InSb$_{2}$Se$_{4}$Br in C2/m was studied in PBE0, where its atomic volume equals 29.0 Å³/atom. When it is measured, the volume is 27.35 Å³/atom (293 K, diffraction).
AuBe5-type ZrNi$_{5}$ in F$\bar{4}$3m was studied in RPBE, where its atomic volume equals 12.9 Å³/atom.
D024 TiPd$_{3}$ in P6$_{3}$/mmc was studied in r2SCAN+D4, where its atomic volume equals 14.7 Å³/atom. Measurements on TiPd3 (Pm-3m) find a volume of 13.94 Å³/atom (diffraction).
Within optB86b-vdW, RbOs$_{2}$O$_{6}$ in Fd$\bar{3}$m is found to have an atomic volume of 14.5 Å³/atom. Experiment gives it a volume of 14.34 Å³/atom (2 K, diffraction).
Within DFT (LDA), Ag$_{2}$MoO$_{4}$ in Fd$\bar{3}$m is found to have an atomic volume of 13.3 Å³/atom. When Ag2MoO4 (Fd-3m) is measured, the volume is 14.45 Å³/atom (298 K, diffraction).
calcite-type VBO3 in R-3c was studied in RPBE, where its atomic volume equals 9.4 Å³/atom. In experiments on it, the volume is 8.64 Å³/atom (diffraction).
Within LAK, Co$_{2}$B in I4/mcm is found to have an atomic volume of 9.0 Å³/atom. Measurements on Co2B (I4/mcm) find a volume of 8.85 Å³/atom (diffraction).
rock-salt CeS was studied in r2SCAN+D3, where its atomic volume equals 24.1 Å³/atom. Measurements on it find a volume of 24.11 Å³/atom (diffraction).
monoclinic PbCrO$_{4}$ was studied in rVV10, where its atomic volume equals 15.0 Å³/atom. In experiments on it, the volume is 14.62 Å³/atom (diffraction).
Within r2SCAN+rVV10, Ag$_{5}$IO$_{6}$ in R$\bar{3}$c is found to have an atomic volume of 13.4 Å³/atom. Experiment gives Ag5IO6 (R-3c) a volume of 13.63 Å³/atom (diffraction).
Within vdW-DF3-opt2, Bi2WO6 in Pca21 is found to have an atomic volume of 13.7 Å³/atom. Experiment gives Bi2WO6 (Pca21) a volume of 13.53 Å³/atom (296 K, diffraction).
Within vdW-DF3-opt2, WAl$_{4}$ in Cm is found to have an atomic volume of 16.0 Å³/atom.
Sc$_{5}$Si$_{3}$ in P6$_{3}$/mcm was studied in PBE0, where its atomic volume equals 19.5 Å³/atom.
Within r2SCAN0, layered LiVO$_{2}$ in R$\bar{3}$m is found to have an atomic volume of 8.8 Å³/atom.
Within revPBE, goslarite (ZnSO$_{4}$·7H$_{2}$O) is found to have an atomic volume of 9.9 Å³/atom.
Within DFT (PBEsol), B6P in R-3m is found to have an atomic volume of 8.7 Å³/atom.
Cd3As2 in I41/acd was studied in AM05, where its atomic volume equals 25.4 Å³/atom. In experiments on it, the volume is 25.36 Å³/atom (100 K, diffraction).
Na2Mg(CO3)2 in R-3 was studied in r2SCAN+D4, where its atomic volume equals 10.3 Å³/atom. Experiment gives it a volume of 10.52 Å³/atom (diffraction).
CaZn2P2 in P-3m1 was studied in hybrid DFT (HSE06), where its atomic volume equals 19.3 Å³/atom. In the lab, it shows a volume of 19.31 Å³/atom (diffraction).
Cs in Fm-3m was studied in DFT (r2SCAN), where its atomic volume equals 124.5 Å³/atom. Measurements on Cs (Im-3m) find a volume of 111.66 Å³/atom (78 K, diffraction).
wittichenite BiCu$_{3}$S$_{3}$ was studied in HSEsol, where its atomic volume equals 18.8 Å³/atom. Experiment gives BiCu3S3 (P212121) a volume of 19.26 Å³/atom (diffraction).
Within vdW-DF3-opt2, Ni3V2O8 in Cmce is found to have an atomic volume of 10.5 Å³/atom. As measured, it has a volume of 10.70 Å³/atom (diffraction).
defect chalcopyrite HgIn$_{2}$Se$_{4}$ was studied in HSE06+D3, where its atomic volume equals 27.5 Å³/atom. When it is measured, the volume is 28.00 Å³/atom (diffraction).
D019 YAl3 in P63/mmc was studied in revPBE+D3, where its atomic volume equals 18.6 Å³/atom.